We ran G0W0@HSE06 on BaMnO3 (space group P63mc) (on the r2SCAN+U structure) and found that its theoretical band gap is 4.63 eV.
Experiment gives Mg3Sb2 (P-3m1) a band gap of 0.82 eV (hexagonal). We ran HISS on Mg3Sb2 (space group P-3m1) (on the r2SCAN+rVV10 structure) and found that its theoretical band gap is 0.84 eV.
We ran r2SCANh on inverse spinel cupric ferrite (space group Imma, No. 74) and found that its theoretical band gap is 1.90 eV.
When ZnCr2Se4 (Fd-3m) is measured, the band gap is 1.28 eV (cubic normal spinel, single crystal, 300 K, optical). When ZnCr2Se4 (space group Fd-3m) (on the r2SCAN structure) is calculated with LC-ωPBE, the theoretical band gap is 5.52 eV.
We ran r2SCAN0 on NaAlGe (space group P4/nmm, No. 129) and found that its theoretical band gap is 0.52 eV.
Measurements on IrS2 (Pnma) find an optical gap of 0.9 eV (298 K). We ran HSE06+D3 on iridium disulphide (space group Pnma, No. 62) and found that its theoretical band gap is 1.40 eV.
In experiments on GaV4Se8 (F-43m), the band gap is 0.17 eV (cubic lacunar spinel, single crystal, 300 K, infrared reflectivity). When lacunar spinel GaV4Se8 (space group F-43m) (on the r2SCAN structure) is calculated with HSE06 hybrid DFT, the theoretical band gap is 0.41 eV.
In experiments on Bi2ZnB2O7 (phase not stated), the band gap is 3.03 eV. When Bi2ZnB2O7 (space group Pba2) is calculated with SCAN, the theoretical band gap is 2.76 eV.
We ran r2SCANh on argyrodite-type Ag$_{7}$AsS$_{6}$ (at the r²SCAN equilibrium geometry) and found that its theoretical band gap is 1.42 eV.
When layered LiVO$_{2}$ is calculated with r2SCAN meta-GGA, the theoretical band gap is 0.52 eV.
We ran r2SCAN meta-GGA on cotunnite-type strontium dihydride (space group Pnma, No. 62) and found that its theoretical band gap is 3.65 eV.
As measured, SnTe (Fm-3m) has a band gap of 0.18 eV (NaCl type, at L). We ran G0W0@r2SCAN on NaCl-type stannous telluride (at the r²SCAN equilibrium geometry) and found that its theoretical band gap is 0.27 eV.
Experimentally, Tl2CdSnSe4 (I-42m) has a band gap of 1.39 eV (optical). We ran r2SCANh on Tl$_{2}$CdSnSe$_{4}$ (space group I-42m, No. 121) (structure from r2SCAN with the rVV10 vdW correction) and found that its theoretical band gap is 1.36 eV.
As measured, AgInSe2 (I-42d) has a band gap of 1.19 eV (optical transmission edge). We ran PBEsol with ACBN0's U's on tetragonal AISe (structure from r2SCAN with the rVV10 vdW correction) and found that its theoretical band gap is 0.68 eV.
We ran r2SCAN0 on rubidium chlorate (space group R3m, No. 160) and found that its theoretical band gap is 8.16 eV.
As measured, CuGaS2 (I-42d) has a band gap of 2.43 eV (chalcopyrite, direct). We ran r2SCAN+D3 on chalcopyrite CuGaS2 (space group I-42d) and found that its theoretical band gap is 1.34 eV.
When GeTe (amorphous) is measured, the optical gap is 0.52 eV (298 K, photon energy where absorption coefficient is 100 cm-1). When cubic germanium(II) telluride is calculated with HSEsol, the theoretical band gap is 0.32 eV.
When cyanospinel potassium mercuricyanide is calculated with MS2, the theoretical band gap is 6.38 eV.
We ran LAK on TlBiTe2 (space group R-3m) (on the r2SCAN+rVV10 structure) and found that its theoretical band gap is 0.73 eV.
Measurements on KSb (P21/c) find a band gap of 0.9 eV. We ran DD-RSH-CAM with spin-orbit coupling on KSb (space group P2$_{1}$/c, No. 14) (structure from r2SCAN with the rVV10 vdW correction) and found that its theoretical band gap is 1.44 eV.
Measurements on K2Hg3Sn2S8 (Aea2) find a band gap of 2.4 eV (α, orthorhombic). When K2Hg3Sn2S8 (space group Aea2) is calculated with HSE06+D3, the theoretical band gap is 2.15 eV.
When LiGdF4 (space group I41/a) is calculated with HSE06 hybrid DFT, the theoretical band gap is 9.99 eV.
Experimentally, Zn3As2 (α) has a band gap of 0.93 eV (298 K). We ran optB88-vdW on trizinc diarsenide (space group P4$_{2}$/nmc, No. 137) and found that its theoretical band gap is 0.00 eV.
We ran BLYP on mercury difluoride (space group Fm-3m, No. 225) and found that its theoretical band gap is 0.92 eV.